DFT results

Task: estimate the DFT (LDA) result for the (100) surface of tetragonal AlGaAs2 (P-4m2, no. 115) (14.3 Å slab).
Answer: computed lowest direct bandgap 1.116 eV

Task: estimate the PBE0 result for a sheet of BN (P-6m2) (4 layers).
Answer: computed lowest direct bandgap 6.562 eV
Experiment gives BN (hexagonal (h-BN), P63/mmc) a smallest direct gap of 6.4 eV (film, 300 K, photocurrent spectroscopy).

Q: What does HSE06@PBE give for a two-dimensional structure of rhombohedral indium monoselenide (R3m, no. 160) (2L)?
A: The computed lowest direct bandgap is 1.741 eV.
Measurements on bulk InSe (rhombohedral, R3m) find a smallest direct gap of 1.35 eV.

Q: What does DFT-r2SCAN give for the (110) surface of orthorhombic SiCO4 (C2221, no. 20) (4.5 Å slab)?
A: The computed lowest direct bandgap is 7.265 eV.

Q: What does DFT-r2SCAN give for the (100) surface of tetragonal aluminum thiophosphate (I-4, no. 82) (5.5 Å slab)?
A: The computed lowest direct bandgap is 3.296 eV.

Q: What does GLLB-SC give for a two-dimensional structure of trigonal HfSSe (P-3m1, no. 164) (3L)?
A: The computed lowest direct bandgap is 2.317 eV.

Q: What does HSE06@PBE give for the (11-20) surface of rhombohedral magnesium silicon nitride (R3m, no. 160) (9.2 Å slab)?
A: The computed lowest direct bandgap is 2.877 eV.
As measured, MgSiN2 (Pna21) has a smallest direct gap of 6.35 eV (film, optical transmittance).

Task: estimate the DFT-PBEsol result for the (100) surface of orthorhombic barium metatantalate (Pbam, no. 55) (6.1 Å slab).
Answer: computed lowest direct bandgap 3.426 eV
When bulk BaTa2O6 (tetragonal, P4/mbm) is measured, the band gap is 3.8 eV.